Computed values

According to DFT-HSE06, CsK2RhO2 (I4/mmm, No. 139) (biaxially strained by +2% in the (001) plane) has a net magnetization of 0.33 Bohr magnetons per atom.

At the mBEEF level, TiCo2Sn (P4/mmm) (+1% biaxial strain in the (001) plane) shows a net magnetization of 0.52 Bohr magnetons per atom. In the lab, unstrained TiCo2Sn (Fm-3m) shows a saturation moment per atom of 0.49 μB.

According to BEEF-vdW, Fe4CoSi2 (R-3m, No. 166) (with the lattice vectors of Fe4CoGe2) has a net magnetization of 1.21 Bohr magnetons per atom.

According to DFT-r2SCAN, tetragonal copper nitroprusside (FeCuC5N6O) (+1.6% (110) biaxial strain, out-of-plane dimension fixed) has a net magnetization of 0.07 Bohr magnetons per atom.